| Crystal | Space group | System | Theory | Result | observed |
|---|---|---|---|---|---|
| Na2 Se4 Si1 Zn1 | I-4, tetragonal | at 2 gigapascals | TASK | electron effective mass 1.50 m0 | - |
| Ag1 Cr4 Mn1 Se8 | F-43m, cubic | (001) in-plane biaxial strain of -2.4% | PET-OMat-S (machine-learned potential) | atomic volume 21.3 Å^3/atom | - |
| Co3 Ni2 Pd1 Pt2 | Pmmm, orthorhombic | - | r²SCAN | reflectivity at 589 nm 69.13 %; index of refraction at 589 nm 2.652; index of refraction at 193 nm 1.150; k at 193 nm 1.657 | - |
| S2 Sb2 Se1 | R-3m, rhombohedral | - | HSE06+D3(BJ) | ΔE_f -0.27 eV atom⁻¹ | - |
| epsilon-dititanium nitride | - | (100) in-plane biaxial strain of +2.4% | r2SCAN+D3(BJ) | electronic DOS in a window of about ±0.2 eV centered on the Fermi energy 0.468 states/eV per atom; energy difference ΔE with respect to the unstrained lattice 15.39 meV atom⁻¹; mean in-plane stress (negative in compression) 8.550 GPa | - |
| Ga1 Li1 Pt1 Ti1 | F-43m, cubic | - | GGA-PBEsol | ΔE_f -0.82 eV atom⁻¹ | - |
| calcium carbide-II | - | - | PET-MAD-S 1.6 (machine-learned potential) | atomic volume 16.4 Å^3/atom | CaC2 (P-1): volume 16.32 Å³/atom (diffraction) |
| S4 Te2 Zr3 | C2/m, monoclinic | - | r²SCAN | electronic DOS in a window of about ±0.2 eV centered on the Fermi energy 0.125 states/eV per atom | - |
| Ca1 Cu1 F2 O2 Sr1 | Cmcm, orthorhombic | - | r2SCAN+rVV10 | atomic volume 13.2 Å^3/atom | - |
| Nb3 Ru5 Ti2 | P4/mmm, tetragonal | - | AM05 | theoretical band gap 0.00 eV | - |
| rock-salt titanium carbide | Fm-3m, cubic | - | PET-MAD-S 1.6 (machine-learned potential) | K_0 247 GPa | bulk modulus 240.1 GPa |
| LiVPO5 | C2/m | - | r²SCAN | net spin moment 0.12 μB per atom | - |
| Cu2 Pb4 V1 Zr1 | P4mm, tetragonal | - | BLYP | electronic DOS in a window of about ±0.2 eV centered on the Fermi energy 0.854 states/eV per atom; DOS spin polarization near E_F 43.53 %; highest spin moment of any atom 3.012 Bohr magnetons | - |
| VMnPd6 | P4/mmm | - | MACE-MPA-0 (machine-learned potential) | Voigt–Reuss–Hill shear modulus 74.47 GPa; Hill-averaged Young's modulus 193.6 GPa; second-order elastic constant C11 274.1 GPa; second-order elastic constant C12 79.99 GPa; second-order elastic constant C13 130.2 GPa; second-order elastic constant C33 221.6 GPa | - |
| Al1 Ga1 | R-3m, rhombohedral | -1.5% biaxial strain parallel to (0001), zero out-of-plane strain | MACE-MPA-0 (machine-learned potential) | energy difference ΔE with respect to the unstrained lattice 4.058 meV atom⁻¹; mean in-plane stress (negative in compression) -2.639 GPa | - |
| 1T-platinum disulfide | - | - | rVV10 | atomic volume 19.1 Å^3/atom | volume 18.26 Å³/atom (diffraction) |